DFT results

1. trigonal InAl5P2As4 (P3m1): MS1 ΔHf -0.6 eV/atom
2. TiCd3 (Pmmn): MACE-MPA-0 (machine-learned potential) ΔHf 0.1 eV/atom
3. monoclinic Ge5Si7C4 (Pm): HSE06 hybrid DFT (remark: doubtful) computed smallest direct gap 0.456 eV
4. PdPtSi (P4/nmm): r2SCAN meta-GGA cell length a 3.950 Å, cell length c 5.934 Å, density 11.82 g/cm^3, avg. NN distance rNN 2.467 Å
5. tetragonal K2SnCl4I2 (I4/mmm), on the lattice of Rb2SnCl4I2: HSE06 hybrid DFT optical reflectivity at a wavelength of 589 nm 9.105 %, real refractive index (589 nm) 1.864, extinction coefficient κ (λ = 589 nm) 0.000, real refractive index (193 nm) 2.492, extinction coefficient κ (λ = 193 nm) 0.736
6. cubic V2Ir (Fd-3m): optB88-vdW computed VBM–CBM gap 0.0 eV; vs experiment: V2Ir (phase not stated): band gap = 0 eV (a metal, no gap)
7. orthorhombic CrCo3 (Pmmn): DFT-LDA (remark: doubtful: it includes the strain energy of another functional's geometry) ΔHf -0.1 eV/atom
8. SnIBr2 (C2/m): GW (G0W0@r2SCAN) computed smallest direct gap 4.313 eV
9. triclinic IrPd2Ge4 (P-1), +2% uniaxial strain along [001]: DFT (PBEsol) (remark: doubtful: it relaxed to a cell whose proportions differ from the given one's by over 8%) atomic volume 16 Å³/atom
10. cubic Zr2Pt6B (Fm-3m): vdW-DF3-opt1 ΔHf -0.8 eV/atom
11. Ca4PbBi2O2 (Pmm2): AM05 bulk elastic modulus 54 GPa
12. BaCo6As2 (P4/mmm), +0.8% biaxial strain in the (001) plane: DFT (PBEsol) net spin moment 0.8 μB per atom
13. monoclinic SrO6Br2 (C2/c): r2SCAN meta-GGA ΔHf -0.8 eV/atom
14. trigonal AlAsSiS (P3m1), -0.5% biaxial strain in the (0001) plane: rMGGAC CBM effective mass 0.60 m0
15. tetragonal HfTe3 (hafnium tritelluride) (P4/nmm): SG4 ΔHf -0.3 eV/atom
16. YTaN2O (P4mm): HSE06 hybrid DFT computed VBM–CBM gap 2.4 eV; vs experiment: YTaN2O (alloy, Pnma): band gap = 2.1 eV (diffuse reflectance)
17. orthorhombic CrSiO3 (Pmma): PBEsol+SOC (remark: not the ground state) net spin moment 0.8 μB per atom
18. ε-iron monosilicide (P2_13): GLLB-SC computed VBM–CBM gap 0.4 eV; vs experiment: band gap = 0.06 eV (ε, B20)
19. trigonal PdPtCoTe6 (P312): PBEsol+DMFT maximum long-time d-shell magnetic moment in the paramagnetic phase 0.076 μB, max. d-shell μ_inst 1.313 μB, quasiparticle mass enhancement 1.061
20. MgNa2SnTe4 (I-4): PET-OMat-S (machine-learned potential) (remark: doubtful: it relaxed to a cell whose proportions differ from the given one's by over 8%) c44 9.14 GPa, Poisson's ratio (Hill) 0.360, vL (polycrystal) 2.736 km s⁻¹, isotropic aggregate VS 1.280 km s⁻¹, θD from the mean sound velocity 126.4 K
21. cubic Ti (titanium) (Fm-3m): DFT (PBEsol) atomic volume 17 Å³/atom; vs experiment: Ti (P63/mmc): volume = 17.66 Å³/atom (diffraction)
22. SrAgAl (P-62m), on the lattice of SrAgIn: HSE06 hybrid DFT DOS within ~0.2 eV of EF 0.492 states/eV per atom
23. Ta4Se3S5 (R3m): rev-vdW-DF2 (remark: doubtful: it includes the strain energy of another functional's geometry) ΔHf -1.1 eV/atom
24. orthorhombic AgSbS2 (silver antimony sulfide) (Pnma): rev-vdW-DF2 median optical transition energy 3.211 eV